formula, symmetry, system, measured, functional, conduction band minimum below the vacuum level [eV]
sudovikovite (PtSe2), -, "2D sheet, 1L", -, r²SCAN+D3(BJ), 4.36
zinc-blende GaP, F-43m, "(110) surface, 17.3 Å film", "electron affinity = 3.74 eV ((110) face, photoemission ionisation energy less the band gap)", DFT (PBE), 4.23